Calculated properties

compound	symmetry	system	method	remark	result	measured
F4GeZn	P21/c	-	r²SCAN	-	net magnetization 0.0 Bohr magnetons per atom	-
K4FeTe3	P21/m	-	r²SCAN	-	volume per atom 41 Å^3/atom	-
distorted trirutile CrO6Ta2	-	-	r2SCAN+U	-	compression modulus 171 GPa	-
Ge3O8Sn	Immm	-	r²SCAN	-	compression modulus 234 GPa	-
O9Ta2W2	C2/m	-	r2SCAN+U	-	volume per atom 14 Å^3/atom	-
LiRhS2	P-3m1	-	r2SCANh	-	net magnetization 0.0 Bohr magnetons per atom	-
NiV3Y2	C2	no spin	r²SCAN	-	crystallographic density Dx 6.05 g/cc; atomisation energy per atom 4.31 eV/atom; total DOS at the Fermi energy 1.16 per eV per atom	-
Mo5NiP2	P-4	-	r2SCAN+rVV10	-	net magnetization 0.0 Bohr magnetons per atom	-
CrNiSi4Sm2	Pmmn	-	r²SCAN	-	ΔHf -0.8 eV/atom	-
AgCr	P4/mmm	no spin	r²SCAN	-	crystallographic density Dx 9.30 g/cc; atomisation energy per atom 2.21 eV/atom; total DOS at the Fermi energy 1.32 per eV per atom	-
Mn7Se8	P-4m2	-	r²SCAN	-	calculated band gap 0.0 eV	-
BiSSb	P-3m1	-	r2SCAN+rVV10	-	ΔHf -0.2 eV/atom	-
FeIr2Mn3	Amm2	-	r²SCAN	-	crystallographic density Dx 12.38 g/cc; energy relative to competing phases 65 meV/atom; atomisation energy per atom 5.06 eV/atom; total DOS at the Fermi energy 0.56 per eV per atom	-
F11N2O13PSZr4	P1	-	HSEsol	-	calculated band gap 4.4 eV	-
IrO6V2	P42/mnm	double counting: fixed, bands: r2scan, kelvin: 600	r2SCAN+DMFT at 600 K with a fixed double counting	-	share of the density of states projected onto magnetic ions at the poorer gap edge in dynamical mean-field theory (0 if there is no gap or a wide band sets it) 0.00 %	-
Au4Cu2O3	P-4m2	-	r²SCAN	-	crystallographic density Dx 12.98 g/cc; energy relative to competing phases 118 meV/atom; atomisation energy per atom 3.60 eV/atom; total DOS at the Fermi energy 0.28 per eV per atom	-
Ge7Ru3	Im-3m	(111) surface plane	r²SCAN	-	E_surf 1.1 J/m^2	-
Ag2ZnIn	Pmmn	-	r2SCAN+rVV10	-	calculated band gap 0.0 eV	-
As14CrCs10I2O4	P1	(100) surface plane, no spin	r2SCAN+rVV10	perhaps lowered by a distortion	E_surf 0.2 J/m^2	-
NaNi4O8	C2/m	-	r²SCAN	-	ΔHf -1.1 eV/atom	-
Fe3Ga2	I4/mmm	-	r²SCAN	-	volume per atom 13 Å^3/atom	-
LiBiPo2	R-3m	(0001) surface	r2SCAN+rVV10	-	ionisation energy 4.2 eV	-
Ca2Sb2O7	P21	-	r²SCAN	-	calculated band gap 1.2 eV	Ca2Sb2O7 (orthorhombic, Imma): band gap = 4.5 eV (powder, UV-vis diffuse reflectance)
As3CoCu2Ge	P2/c	-	r2SCAN+rVV10	-	net magnetization 0.0 Bohr magnetons per atom	-